crystal  space group  case  lab value  theory  remark  calculated Eg (direct) [eV]
orthorhombic tantalum niobium oxide TaNbO5(100) slab  No. 31  thickness t = 5.8 Å  -  PBE+rVV10L  -  2.463
trigonal Ge3Si(11-20) slab  No. 156  H-terminated 11.8 Å slab  -  PBE  -  0.953
orthorhombic Zn3S2Se(100) slab  No. 44  thickness t = 9.6 Å  -  PBEsol+U  -  2.530
orthorhombic GeSe  -  atomically thin sheet, 1L  GeSe (Pnma): smallest direct gap = 1.52 eV (nanostructure, 4 layers, diffuse reflectance)  LDA  -  1.061
LiSbSe2  P21/m  (010) surface, 11.5 Å film  -  HSE06@PBE  -  0.897
beta-InSe  -  atomically thin sheet, 1L  bulk InSe (P63/mmc): band gap = 1.28 eV  LDA  -  1.540
rhombohedral InSbSeTe2  No. 160  atomically thin sheet, N = 3 layers  -  HSE06  -  0.935
triclinic RuP4(010) slab  -  thickness t = 13.2 Å  bulk RuP4 (h, triclinic, P-1): band gap = 0.64 eV (powder, 400 to 550 K, thermal gap, twice the resistivity activation energy, resistivity vs temperature)  PBEsol  doubtful: the gap is so narrow that the bands may be crossed or inverted  0.274